Simulation summary

| Formula | Space group | System | Method | Remark | Result | observed |
|---|---|---|---|---|---|---|
| cubic Ti₇N₈ | Fm3̄m | compare: mixture | RPBE | - | bandgap computed using the RPBE functional 0.00 eV | - |
| C14 ZrAl2 | P63/mmc | - | r²SCAN | - | total magnetic moment per atom 0.00 μB per atom | - |
| magnesium-doped GaN with a dopant concentration of 10^18.5 cm⁻³, annealed at 800 °C after growth at 1000 °C, an anion share of 0.8 and a hydrogen partial pressure of 10^−1 bar | - | - | VASP (PBEsol) | hydrogen from H2 or its compound with the anion, whichever gives it the lower chemical potential | acceptor ionisation energy 0.218 eV | - |
| Ge junction formed by a 20 s drive-in at 700 °C from a 30 nm layer with 1×10²⁰ cm⁻³ Ga into a background doping of 1×10¹⁷ cm⁻³ P | - | - | VASP (r2SCAN) with the Fermi model | - | active surface doping concentration 10.0 10¹⁹ cm⁻³ | - |
| trigonal Ce₂PON | P3m1 | - | r²SCAN | - | bulk modulus B_0 125 GPa | - |
| half-Heusler ZrPdPb | - | - | r2SCAN+rVV10 | - | volume 22.0 Å³ per atom | - |
| hexagonal LaGdCu₄ | P6/mmm | - | r²SCAN | - | ΔE_f -0.20 eV atom⁻¹ | - |
| Si: silicon with 1 B and 2 P added, and 2 Si removed, in charge state +1, structure 8a707e | - | - | Our DFT code (PBEsol) | - | energy difference ΔE with respect to the starting configuration -1.56 eV | - |
| CsBePS4 | I-4 | (310) surface | r2SCAN+rVV10 | - | surface energy per unit area 0.31 J m-2 | - |
| Cu/Cu(100) at +2% strain, 280 K and 0.5 ML/s | - | - | VASP (PBE) | - | terrace migration barrier 0.575 eV; activation energy for step descent 0.671 eV; log10 of the island density in cm⁻² 13.41; uncovered seed fraction at 1 ML 26.6 %; fraction of atoms incorporated into the seed layer by exchange 0.0 % | - |
| SnSb2Te4 | R-3m | - | vdW-DF3-opt2 | - | ΔE_f -0.17 eV atom⁻¹ | formation enthalpy -143.6 kJ/mol (powder, 298 K, EMF of concentration cells) |
| 900-nm-thick Hg-containing Ga₂₀In₁₆N₃₆ with a background doping of 1 × 10¹⁷ cm⁻³ | - | - | drift-diffusion with HSE06 capture coefficients and PBE+U band edges corrected to HSE06 | - | open-circuit potential 1.43 V | - |